Calculated properties

Compound  Space group  Case  Functional  Result  expt.
Cs4CuAgAs2  C2/m  -  TM  theoretical electronic band gap 0.99 eV  -
MgGa2Te4  Fmm2  -  HLE16  energy at which optical absorption first reaches 10 per micrometre 2.238 eV; R(589 nm) 26.23 %; real part of the complex refractive index at 589 nm 3.049; extinction coefficient at 589 nm 0.374; real part of the complex refractive index at 193 nm 1.915; extinction coefficient at 193 nm 2.168  -
Ag5InF8  C2/m  -  DFT-PBEsol  theoretical electronic band gap 0.25 eV  -
SrMnIn3  Pm-3m  +2% uniaxial strain along [001]  r2SCAN+rVV10  magnetic moment per atom 0.00 μ_B/atom  -
SrNi2Sn2  I4/mmm  -  DFT-PBEsol  mean atomic volume 21.0 Å³ per atom  -
delafossite YCuO2  R-3m  +3% biaxial strain in the (0001) plane, other dimensions held  DFT (r2SCAN)  energy relative to the unstrained structure 20.25 meV per atom; average in-plane normal stress (+ tensile, − compressive) 6.901 GPa  -
Ga9In3N2  P-3m1  -  WC  N(E) within ~0.4 eV of E_F 0.386 states/eV per atom  -
Ba3ZrTi2O9  Amm2  (001) biaxial strain, ε = -0.5%  hybrid DFT (HSE06)  theoretical electronic band gap 3.59 eV  -
Ca3Y  Cmmm  -  DFT (r2SCAN)  lattice parameter along the a axis 4.205 Å; b lattice parameter 6.067 Å; lattice parameter c 12.48 Å; mass density 2.182 g/cm^3; mean NN distance 3.661 Å; shortest bond length from Ca to its first coordination sphere 3.651 Å  -
CsCoS2  R3m  -  rVV10  directionally averaged hole effective mass (harmonic mean) 1.984 mₑ  -
CoCu2  P-3m1  (0001) biaxial strain, ε = -3%  PBEsol+SOC  magnetic moment per atom 0.46 μ_B/atom  -
silver arsenate (Ag3AsO4)  C2/c  -  HSEsol  theoretical minimum direct energy gap 1.664 eV  Ag3AsO4 (P-43n): band gap 1.6 eV (powder)
YZrSbO6  P-31c  -  v2-sregTM  conduction-band effective mass 0.63 mₑ  -
Pb2Sn6Se7S  Cm  +1% biaxial strain in the (010) plane  optPBE-vdW  theoretical minimum direct energy gap 0.636 eV  -
Ti4Ru3Al  Pmmm  -  DFT-PBEsol  mean atomic volume 14.4 Å³ per atom  -
Sc5Ge3  P63/mcm  +2.4% uniaxial strain along [1-100]  hybrid DFT (HSE06)  theoretical electronic band gap 0.00 eV  -